Simulation summary

r²SCANh predicts that Ca₇HgIn₁₆O₃₂ in P4̄3m, No. 215 (no spin) has an average volume per atom of 14 Å3/atom.
r²SCANh predicts that Zn₈Ti₇RuN₁₆ in P1, No. 1 (no spin) has a calculated bandgap of 1.4 eV.
r²SCAN+U ΔSCF, scaled to measurement predicts that Sr₆ZrO₈ in Fm3̄m, No. 225 has a predicted lowest Ce³⁺ 4f → 5d excitation energy of 2.65 eV.
DFT-HSE06 predicts that tetradymite (Bi₂Te₂S) in R3̄m, No. 166 has a calculated smallest direct band-gap energy Eg,dir of 0.63 eV and a calculated Eg (with SOC) of 0.33 eV. Experimentally, it has a band gap of 0.22 eV (polycrystal, from the Seebeck coefficient against temperature).
DFT-r2SCAN gives chalcopyrite zinc silicon arsenide(110) (remark: on (110), nearest to As and Si) a r²SCAN barrier height Eb for dissociative chemisorption of gaseous H₂ of 0.83 eV and a DFT-r2SCAN transition-state energy for bond cleavage in H₂ of 0.83 eV.
r²SCAN+rVV10 predicts that a (100)-oriented surface of cadmium aluminum selenide (CdAl₂Se₄) in Fd3̄m, No. 227 has an E_surf of 0.6 J/m^2.
HSEsol predicts that MoAl₃₁Sb₈As₂₄ in Cm, No. 8 (remark: the magnetic order is undecided) has a site magnetic moment (max.) of 1.87 Bohr magnetons and a magnetization of 0.02 T.
DFT-HSE06 gives Mg3ZnO4 in Pm-3m (remark: or more) a smallest HSE06 direct gap between the first and second conduction bands near the band edge of 3 eV.
DFT-r2SCAN predicts that a (112)-oriented surface of gadolinium ditelluride (GdTe₂) in P4/nmm, No. 129 has a vacuum work function of 4.4 eV.
r²SCAN+rVV10 gives a neutral vacant Br site in cesium arsenic bromide (Cs₃As₂Br₉) in P3̄m1, No. 164 (Br-rich) an energy of formation of 1.9 eV.
DFT-r2SCAN gives Na₂Ca₃Cl₈ in R3̄m, No. 166 an average volume per atom of 28 Å3/atom.
DFT-r2SCAN predicts that Fe₄AlGe(312̄) in C2/m, No. 12 has a vacuum work function of 4.6 eV.
DFT-r2SCAN gives the (30-31) surface of NdVGe3 in P63/mmc an E_surf of 1.2 J/m^2.
DFT-r2SCAN predicts that the (0001) surface of Al4SiC4 in P63mc has an E_surf of 1.1 J/m^2.
r²SCAN+U predicts that a neutral O vacancy in ZnRuO4 in P2/c (O-rich) has an energy of formation of 0.9 eV.
DFT-r2SCAN predicts that Ti4AlGe7 in I-4m2 has a ΔEf of -0.4 eV per atom.